compound & space group & case & expt. & functional & remark & result \\
\hline
perovskite SrTaNO$_2$ & I4/mcm, No. 140 & +1.5% biaxial strain parallel to (100) & - & r²SCAN & - & orientationally averaged effective hole mass (harmonic average) 0.374 m₀; total energy per atom referenced to zero strain 7.811 meV/atom; mean in-plane stress σ$_∥$ (positive = tensile) 6.280 GPa \\
lithium indium ditelluride & I4/mcm, No. 140 & - & - & r²SCAN & - & average volume per atom 30 Å^3/atom \\
CoNiSn4 & P4/nmm & - & - & PBE & - & ρ 8.056 g/cc; avg. NN distance r$_{NN}$ 2.692 Å; a 4.425 Å; lattice parameter c 12.47 Å; avg. 1NN shell distance (Sn site) 2.886 Å \\
W2ZrTiN4 & Cmmm & at 2 GPa & - & LDA & - & near-Fermi-level density of states (DOS, window half-width ≈ 0.2 eV) 0.490 states/eV per atom \\
CsKAgGaCl$_6$ & P4$_2$/mmc, No. 131 & - & - & PET-OMat-S (machine-learned potential) & - & G$_H$ 9.23 GPa; polycrystalline Young's modulus (Hill) 24.29 GPa; C$_{11}$ 28.47 GPa; C$_{12}$ 14.43 GPa; C$_{13}$ 16.98 GPa; C$_{33}$ 52.94 GPa \\
Ti3MoAl8 & Amm2 & +0.75% uniaxial strain along [100] & - & MACE-MPA-0 (machine-learned potential) & - & average volume per atom 16 Å^3/atom \\
Au$_2$In$_6$Sn & P$\bar{3}$m1, No. 164 & - & - & PBEsol & - & average volume per atom 25 Å^3/atom \\
Ga5P3Sb2 & R3m & - & - & PBEsol & - & heat of formation -0.2 eV/atom \\
MnCoNi$_2$ & Pmmm, No. 47 & +1% [001] uniaxial strain, lateral dimensions fixed & - & r²SCAN & - & total magnetic moment per atom 0.0 Bohr magnetons per atom \\
Hf$_5$Al$_2$C$_3$ & R$\bar{3}$m, No. 166 & - & - & PET-OMAD-S (machine-learned potential) & - & G$_H$ 96.42 GPa; polycrystalline Young's modulus (Hill) 234.8 GPa; C$_{11}$ 279.8 GPa; C$_{12}$ 79.20 GPa; C$_{13}$ 73.99 GPa; C$_{33}$ 236.8 GPa \\
ordered Si$_{0.5}$Ge$_{0.5}$ & R$\bar{3}$m, No. 166 & +1% strain applied along the [0001] axis & Si0.5Ge0.5 (alloy, amorphous): optical gap 1.43 eV (film, hydrogenated a-Si,Ge:H, about 50 at.% Ge, magnetron sputtered, Tauc plot) & LDA & - & calculated band gap 0.2 eV \\
NaAuClI & Pmm2, No. 25 & - & - & PBE+D3(BJ) & - & average volume per atom 27 Å^3/atom \\
monoclinic lithium metazirconate & C2/c, No. 15 & -0.5% biaxial strain parallel to (001) & - & RPBE & - & electron effective mass 0.76 m₀ \\
KMgLaMoO$_6$ & F$\bar{4}$3m, No. 216 & - & - & PET-OMAD-S+D3(BJ) (machine-learned potential) & - & average volume per atom 12 Å^3/atom \\
MnFePdNi$_5$ & Immm, No. 71 & +2.4% biaxial strain parallel to (010) & - & PBEsol & - & distance from Ni to its farthest first-shell neighbor 2.589 Å; out-of-plane strain normal to (010) -1.461 % \\
ordered Sn$_{0.25}$Ge$_{0.375}$Si$_{0.375}$ & Cm, No. 8 & - & - & PET-OMat-S (machine-learned potential) & - & G$_H$ 36.05 GPa; polycrystalline Young's modulus (Hill) 89.22 GPa; VRH Poisson's ratio 0.238; Vickers hardness H$_V$ from an empirical formula 5.443 GPa; polycrystalline longitudinal sound velocity 4.857 km s⁻¹; aggregate shear-wave velocity V$_S$ 2.849 km s⁻¹ \\
WNiSi & Amm2, No. 38 & strained +1.5% in shear between [010] and [100] & - & PBE & - & near-Fermi-level density of states (DOS, window half-width ≈ 0.4 eV) 0.610 states/eV per atom; total energy per atom referenced to zero strain 1.012 meV/atom; shearing stress 1.714 GPa \\
Sn$_3$Ge$_2$Si & P3m1, No. 156 & - & - & PBE0 & - & calculated band gap 0.0 eV \\
ScPb$_2$TaO$_6$ & Pmm2, No. 25 & -3% strain applied along the [100] axis & - & r²SCAN & - & orientationally averaged effective hole mass (harmonic average) 0.533 m₀; total energy per atom referenced to zero strain 8.540 meV/atom; applied uniaxial stress (σ > 0 for tension) -6.197 GPa \\
CaMnBi$_2$ & P4/nmm, No. 129 & strained +3% in shear between [110] and [001] & - & MACE-MPA-0 (machine-learned potential) & not the ground state & total energy per atom referenced to zero strain 1.532 meV/atom; shearing stress 0.585 GPa \\
MnHgVO$_4$ & Cmcm, No. 63 & - & - & PBE+U & - & a 6.040 Å; b lattice parameter 9.376 Å; lattice parameter c 6.787 Å \\
silicon(IV) selenide & P$\bar{3}$m1, No. 164 & - & SiSe2 (Ibam): formation enthalpy -180 kJ/mol (298 K, thermochemical tables) & PET-OMat-S (machine-learned potential) & doubtful: it includes the strain energy of another functional's geometry & heat of formation -0.3 eV/atom \\
CaMgHf2P4 & P4/mmm & - & - & r²SCAN & doubtful & near-Fermi-level density of states (DOS, window half-width ≈ 0.2 eV) 0.194 states/eV per atom \\
HfSi$_2$O$_6$ & C222, No. 21 & - & - & AM05 & doubtful: it includes the strain energy of another functional's geometry & heat of formation -2.8 eV/atom \\
gallium(II) selenide & P$\bar{6}$m2, No. 187 & - & formation enthalpy -159 kJ/mol, or -0.824 eV/atom (298 K) & SevenNet-0+D3(BJ) (machine-learned potential) & - & heat of formation -0.6 eV/atom \\
hafnium germanate & P$\bar{4}$m2, No. 115 & - & - & SCAN & doubtful & orientationally averaged effective hole mass (harmonic average) 1.549 m₀ \\
cadmium aluminum oxide & Imma, No. 74 & - & - & SevenNet-l3i5 (machine-learned potential) & without LO-TO splitting & maximum zone-center phonon frequency (no LO-TO splitting) 700 cm⁻¹ \\
cadmium(II) telluride & - & +1.5% biaxial strain parallel to (001) & - & PBEsol & - & mean in-plane stress σ$_∥$ (positive = tensile) 0.589 GPa \\
ordered GeHf$_{0.5}$Ti$_{0.5}$O$_3$ & I4mm, No. 107 & pressurized to 6 GPa & - & r²SCAN & - & calculated band gap 1.8 eV \\
ScIn$_3$O$_6$ & R3, No. 146 & - & - & SevenNet-0 (machine-learned potential) & - & average volume per atom 13 Å^3/atom \\
thallium(I) tellurite & C2/m, No. 12 & - & - & PBE & - & calculated E$_g$^dir 2.362 eV \\
baddeleyite (zirconium oxide) & - & +2% [001] uniaxial strain, lateral dimensions fixed & - & LDA & - & avg. NN distance r$_{NN}$ 2.077 Å; minimum first-shell coordination distance d$_{min}$ of Zr 2.042 Å; distance from Zr to its farthest first-shell neighbor 2.258 Å \\